DFT results

| Compound | Symmetry | Case | observed | Theory | Volume [Å³ per atom] |
|---|---|---|---|---|---|
| Cu₂RhSn | C2/m | - | - | HSE06 | 14.4 |
| O₄SiZr | P6₃mc | - | O4SiZr (I41/amd): volume = 10.86 Å³/atom (diffraction) | optPBE-vdW | 23.9 |
| HfSb₂ | P4/nmm | - | HfSb2 (Pnnm): volume = 24.00 Å³/atom (diffraction) | PET-OMAD-S (machine-learned potential) | 23.6 |
| Ca3NbSn2O9 | P-3m1 | - | - | MACE-MPA-0 (machine-learned potential) | 13.5 |
| AuSTeY | R3̄m | - | - | HSE12 | 25.3 |
| InGa4N2As3 | R3m | at 6 GPa | - | HSE06 | 17.8 |
| SiTi₃Zn₂ | P4/mmm | - | - | r²SCAN | 14.8 |
| HgMg₃S₄ | P4̄3m | - | - | r²SCAN+D4 | 23.1 |
| GaI₄In₂Na | P2/m | -1.5% uniaxial strain along [001] | - | PBEsol | 36.2 |
| Sr4GeS5 | I4 | at 2 GPa | - | r²SCAN+rVV10 | 25.3 |
| Ge₂Ta₃Zr | I4mm | - | - | PET-MAD-S 1.6 (machine-learned potential) | 17.8 |
| TiIn3 | I4/mmm | - | - | HSE06 | 20.9 |
| TiAuIn2 | P4/mmm | -3.6% uniaxial strain along [001] | - | PBEsol | 18.5 |
| ClCs | P6₃/mmc | - | ClCs (Pm-3m): volume = 34.84 Å³/atom (diffraction) | mBEEF | 44.2 |
| BaCa₃S₄ | Cmmm | - | - | PBEsol | 24.7 |
| Al₂AsGaInP₃ | Pm | - | - | PET-MAD-S 1.6 (machine-learned potential) | 22.3 |
| rock-salt InSe | Fm-3m | +2% uniaxial strain along [001] | - | PBEsol | 24.6 |
| PbCdSnS3 | P3m1 | - | - | SevenNet-0 (machine-learned potential) | 24.4 |
| As₂BeP₂Pb₂Zn | P1 | - | - | r²SCAN | 23.6 |
| IrO₂ | P4₂/mnm | - | volume = 10.68 Å³/atom (diffraction) | SCAN+rVV10 | 10.6 |
| C₂Si₃ | R3m | - | - | PBEsol | 11.7 |
| SrGa2Al4 | Cmmm | - | - | r²SCAN | 19.7 |
| Ni₄PdPt | F4̄3m | - | - | HISS | 12.3 |
| GeSiO4 | Cmmm | +2% biaxial strain in the (001) plane | - | rigid-ion Morse (force field) | 9.1 |